DFT results

optB88-vdW run on orthorhombic TiGeO₄ (Cmmm), -0.8% (001) biaxial strain finished: strain-induced change in total energy = 1.491 meV/atom, average in-plane normal stress (+ tensile, − compressive) = -2.942 GPa
DFT-PBEsol run on cubic Mn₃ZnTe₄ (P-43m), lattice fixed to that of ZnCd₃Te₄ finished: mean density of states in a window of roughly ±0.2 eV centred on EF = 0.092 states/eV per atom, spin polarisation near the Fermi level = 7.85 %, maximum local spin moment = 4.222 μ_B
HSE06@PBE run on CsCl-type TlBr (Pm-3m) finished: calculated E_gap = 2.27 eV; vs measured: band gap = 2.68 eV (CsCl type, indirect)
PET-MAD-S 1.6 (machine-learned potential) run on rhombohedral GePb₅C₂ (R3m) finished: bulk modulus B0 = 39 GPa
PBE+U run on monoclinic Sr₂Cr₂SiO₇ (P2₁) finished: mean atomic volume = 13.8 Å^3/atom
DFT-PBEsol run on WTi3O8 (Cmmm) finished: maximum local spin moment = 0.062 μ_B
GW (G0W0 from PBE) run on h-BN (P6₃/mmc), uniaxial strain ε = +3% along [0001] finished: calculated Eg^dir = 5.355 eV; vs measured: BN (hexagonal (layered), P63/mmc): smallest direct gap = 6.42 eV (film, 300 K, photocurrent excitation spectroscopy)
DFT-PBE run on trigonal HfSnO₄ (P-3m1), -1% (0001) biaxial strain finished: calculated Eg^dir = 2.521 eV